crystal; symmetry; method; remark; result; experimental value
C8H10BrNO; P-1; HSE06; -; "computed direct gap Eg^dir 3.71 eV; computed electronic band gap Eg with SOC included 3.60 eV"; -
C14H18N4O4; P21/c; HSE06; -; "computed direct gap Eg^dir 4.88 eV; computed electronic band gap Eg with SOC included 4.88 eV"; -
CaAg2F8; I422; HSE06; -; "computed direct gap Eg^dir 3.53 eV; computed electronic band gap Eg with SOC included 3.40 eV"; -
K2Ni2NpS4; C2/m; HSE06; -; computed direct gap Eg^dir 1.86 eV; -
SrCa5O6; C2/m; HSE06; -; "computed direct gap Eg^dir 5.48 eV; computed electronic band gap Eg with SOC included 5.18 eV"; -
Sm3MnGaS7; P63; HSE06; 4f levels left out; computed direct gap Eg^dir 2.93 eV; -
TlPbCrCl6; P312; HSE06; -; "computed direct gap Eg^dir 3.12 eV; computed electronic band gap Eg with SOC included 3.01 eV"; -
RbSbO2; C2/c; HSE06; -; "computed direct gap Eg^dir 3.23 eV; computed electronic band gap Eg with SOC included 3.21 eV; computed SOC-corrected minimum direct gap 3.23 eV"; -
Tl2AgI3; R-3; HSE06; -; "computed direct gap Eg^dir 3.29 eV; computed electronic band gap Eg with SOC included 2.82 eV; computed SOC-corrected minimum direct gap 3.02 eV"; -
La6FeSn2S14; P3; r²SCAN; -; "computed direct gap Eg^dir 0.99 eV; computed electronic band gap Eg with SOC included 0.85 eV"; -
BaNiScTe3; C2/m; HSE06; -; computed direct gap Eg^dir 0.70 eV; -
Na3Tl3PuI8; R-3m; r2SCAN+U; -; "computed direct gap Eg^dir 0.55 eV; computed electronic band gap Eg with SOC included 0.12 eV"; -
silver(I) selenite; P21/c; HSE06; -; "computed direct gap Eg^dir 3.43 eV; computed electronic band gap Eg with SOC included 3.32 eV"; band gap 3.72 eV (powder, diffuse reflectance)
MgAs2; I4122; HSE06; -; "computed direct gap Eg^dir 1.49 eV; computed electronic band gap Eg with SOC included 1.47 eV"; -
As2SeS2; R-3m; r2SCAN+rVV10; -; computed direct gap Eg^dir 1.00 eV; -
MgTcCl6; C2/m; HSE06; -; computed direct gap Eg^dir 2.63 eV; -